First-principles data

| Compound | Symmetry | Functional | r2SCAN volume at 300 K including vibrational effects [Å^3/atom] | expt. |
|---|---|---|---|---|
| manganese gallium selenide | #121 | r2SCAN, at 300 K with vibrations | 25.16 | MnGa2Se4 (I-4): volume 24.76 Å³/atom (diffraction) |
| CsDyTe3Zn | #63 | r2SCAN+rVV10, at 300 K with vibrations | 36.07 | volume 35.46 Å³/atom (153 K, diffraction) |
| Mo3Si4 | I4/mmm | r2SCAN, at 300 K with vibrations | 13.79 | - |
| lutetium pyrosilicate | #12 | r2SCAN, at 300 K with vibrations | 12.61 | volume 12.51 Å³/atom (293 K, diffraction) |
| zincblende silicon carbide | - | r2SCAN, at 300 K with vibrations | 10.43 | volume 10.35 Å³/atom (diffraction) |
| N5Nb4 | #87 | r2SCAN, at 300 K with vibrations | 11.36 | volume 11.28 Å³/atom (diffraction) |